LDA run on gallium aluminum oxide GaAlO3 [R32, No. 155], +0.5% biaxial strain in the (0001) plane finished: volume = 9.1 Å³/atom
PBE run on Ti4B3C [Pm, No. 6], +2.4% biaxial strain in the (001) plane, other dimensions held finished: electronic density of states near the Fermi level (within about 0.2 eV) = 0.504 states/eV per atom, energy difference ΔE with respect to the unstrained lattice = 18.94 meV per atom, half-trace of the in-plane stress tensor (compression negative) = 11.76 GPa
PET-OMat-S (machine-learned potential) run on TiMoN2 [P-3m1] finished: elastic stiffness coefficient c44 = 211.4 GPa, VRH Poisson's ratio = 0.246, longitudinal acoustic velocity (polycrystalline average) = 8.678 km/s, isotropic aggregate VS = 5.034 km/s, Debye temperature from elastic constants = 774.1 K
PW91 run on platinum ditelluride (PtTe2), atomically thin sheet finished: electron affinity (EA) = 4.10 eV
r²SCAN run on Cd6SeSTe4 [P3], -1.2% uniaxial strain along [1-100] finished: mean transverse strain ε_trans = 0.403 %
vdW-DF run on TiTaGe2Si2 [F222] finished: volume = 16.2 Å³/atom
PBE run on Ga4PAs3 [P3m1, No. 156] finished: a-axis lattice constant = 4.008 Å, unit-cell parameter c = 13.21 Å, calculated density = 4.830 g/cm³, mean distance to the closest neighbouring atom = 2.447 Å
PBEsol run on GeBiInS4, atomically thin sheet finished: theoretical minimum vertical band gap = 0.638 eV
PBEsol run on lithium silver tantalum oxide LiAgTa2O6 [R3, No. 146], -0.5% biaxial strain in the (0001) plane finished: electron band mass = 0.87 m_e
PBE run on zinc cobalt germanide ZnCo2Ge [Fm-3m, No. 225] finished: average band velocity magnitude at EF = 2.835 10⁵ m/s, spin polarization near the Fermi level = 39.51 %, largest on-site spin moment = 0.208 μ_B
PBEsol run on zirconium molybdenum nitride ZrMoN2 [P-6m2, No. 187], at 7.5 GPa finished: volume = 10.4 Å³/atom
SevenNet-0 (machine-learned potential) run on B1 rubidium chloride finished: volume = 37.8 Å³/atom; vs measured: volume 35.60 Å³/atom (diffraction)
PBEsol run on gallium aluminum sulfide Ga3AlS6 [R3, No. 146] (remark: doubtful) finished: εs = 22.8
PET-OMAD-S (machine-learned potential) run on CoNi3Si8 [Pmmm], +2% biaxial strain in the (001) plane finished: volume = 13.1 Å³/atom
optB88-vdW run on cubic rhenium trioxide, at 15 GPa finished: theoretical VBM–CBM gap = 0.00 eV; vs measured: ReO3 (Pm-3m) at ambient pressure: band gap 0 eV (metallic, no gap)
rSCAN run on SnGe2SiO8 [C2] (remark: doubtful: it includes the strain energy of another functional's geometry) finished: formation energy per atom = -1.96 eV per atom
PET-OMat-S (machine-learned potential) run on CaCO3 [Ama2], +2% biaxial strain in the (001) plane finished: energy difference ΔE with respect to the unstrained lattice = 2.655 meV per atom, half-trace of the in-plane stress tensor (compression negative) = 1.669 GPa
MACE-MPA-0 (machine-learned potential) run on NaPF6 [Fm-3m] finished: volume = 15.5 Å³/atom; vs measured: volume 13.79 Å³/atom (diffraction)
LDA+U run on rutile tin dioxide finished: volume = 12.2 Å³/atom; vs measured: volume 11.92 Å³/atom (diffraction)
PBE run on hafnium titanate (HfTiO4) [P-4m2, No. 115] finished: volume = 10.7 Å³/atom
MACE-MPA-0 (machine-learned potential) run on iridium platinum oxide IrPtO4 [Cmmm, No. 65] finished: volume = 11.2 Å³/atom
PBE run on titanium rhenium silicide TiReSi [P-62m, No. 189], +3% uniaxial strain along [0001], other dimensions held (remark: without LO-TO splitting) finished: top zone-centre optical mode = 453 cm^-1
PBE+D3(BJ) run on WVS2Te2 [P3m1, No. 156] finished: volume = 20.2 Å³/atom
PBE run on In2GeSiO7 [Cm] finished: shortest In–neighbor distance in the first coordination shell = 2.117 Å, longest In–neighbour distance in the first coordination sphere = 2.296 Å